DFT results

Calculations on a 2D sheet of MoSeTe with PBE yield a unit-cell edge length a of 3.320 Å, a lattice constant b of 6.329 Å, a ⟨dNN⟩ of 2.619 Å, a z_max − z_min of the atomic positions of 3.718 Å and a mean Te–neighbor distance (3 nearest neighbors) of 2.842 Å. With LDA, we obtain for Si_N (site 4 of 8) in ordered Ga₀.₁₂₅Al₀.₈₇₅N (No. 8) (12.5% Si-doped) a unit-cell edge length a of 21.85 Å, a lattice constant b of 3.105 Å, a c of 5.575 Å, a doped-site bond distance d_avg, averaged over the 4 nearest neighbours of 2.284 Å and a change in cell volume per atom of 10.01 %. With PBE, we obtain for CoPtAl₂ (No. 123) a unit-cell edge length a of 2.998 Å and a c of 5.895 Å. With PBE, we obtain for Y substituting for Sc (site 1 of 2) in Sc2In3GaN6 (P4mm) (1 in 8) a unit-cell edge length a of 3.260 Å, a c of 13.76 Å, a doped-site bond distance d_avg, averaged over the 6 nearest neighbours of 2.383 Å and a change in cell volume per atom of 1.249 %. With r2SCAN, we obtain for In_Cd (next to 4 Te) in Mg₂Cd₂STe₃ (No. 25) (1 out of 8) a unit-cell edge length a of 4.517 Å, a lattice constant b of 9.026 Å, a c of 6.249 Å, a doped-site bond distance d_avg, averaged over the 4 nearest neighbours of 2.915 Å and a change in cell volume per atom of 1.079 %. Calculations on TaPbS₂ (No. 194) with PBE yield a unit-cell edge length a of 3.380 Å, a c of 18.05 Å, a ρ_calc of 8.415 g cm⁻³, a ⟨dNN⟩ of 2.608 Å and a minimum distance between any two atoms of 2.488 Å. As measured, it has a = 3.32 Å (hexagonal). With LDA, we obtain for Ga_Ge (site 3 of 9) in ordered Ge₀.₉Si₀.₁ (No. 8) (1 out of 27) a unit-cell edge length a of 6.863 Å, a lattice constant b of 3.961 Å, a c of 16.36 Å, a doped-site bond distance d_avg, averaged over the 4 nearest neighbours of 2.414 Å and a change in cell volume per atom of 0.023 %. With r2SCAN, we obtain for N_C (site 1 of 6) in HfTaC₂ (No. 8) (8.33% N-doped) a unit-cell edge length a of 16.68 Å, a lattice constant b of 3.206 Å, a c of 5.564 Å, a doped-site bond distance d_avg, averaged over the 6 nearest neighbours of 2.282 Å and a change in cell volume per atom of -0.384 %. With PBEsol, we obtain for Si substituting for Ga (site 2 of 2) in MgGa2GeN4 (I-4) (1 in 10) a unit-cell edge length a of 4.529 Å, a c of 8.993 Å, a doped-site bond distance d_avg, averaged over the 4 nearest neighbours of 1.778 Å and a change in cell volume per atom of -0.065 %. Calculations on B4 magnesium oxide with PBE yield a unit-cell edge length a of 3.312 Å, a c of 5.112 Å, a ρ_calc of 2.756 g cm⁻³, a ⟨dNN⟩ of 1.990 Å and a mean Mg–neighbor distance (4 nearest neighbors) of 1.994 Å. In the lab, MgO (Fm-3m) shows a density of 3.58 g/cm³ (Irtran 5). Calculations on Au_Co in TaCo₂ (No. 227) (1 out of 16) with PBEsol yield a unit-cell edge length a of 6.697 Å, a doped-site bond distance d_avg, averaged over the 6 nearest neighbours of 2.465 Å and a change in cell volume per atom of 2.604 %. Calculations on Co substituting for Cr in CuCrGe2O6 (R3) (1 in 4) with PBE yield a unit-cell edge length a of 5.025 Å, a c of 13.97 Å, a doped-site bond distance d_avg, averaged over the 6 nearest neighbours of 2.117 Å and a change in cell volume per atom of 0.133 %. Calculations on In₂GaSb₃ (No. 156) with r2SCAN yield a unit-cell edge length a of 4.539 Å and a c of 11.14 Å. With PBE, we obtain for rhombohedral BiAlO₃ (No. 161) a unit-cell edge length a of 5.424 Å, a c of 13.48 Å, a ρ_calc of 8.237 g cm⁻³, a ⟨dNN⟩ of 1.982 Å and a minimum distance between any two atoms of 1.895 Å. Measurements on it find a = 5.375, c = 13.391 Å (powder) and a density of 8.201 g/cm³ (perovskite, from unit-cell volume). Calculations on Li15ZnSi8 (R3m) with PBEsol yield a unit-cell edge length a of 8.600 Å and a c of 18.01 Å. With PBE, we obtain for Pd_Ni in nickel monoaluminide (No. 166) (biaxially strained by +1.6% in the (0001) plane ({111} in cubic notation), substituted fraction 1/16) a unit-cell edge length a of 2.775 Å, a c of 11.69 Å, a doped-site bond distance d_avg, averaged over the 12 nearest neighbours of 2.695 Å and a change in cell volume per atom of 0.560 %.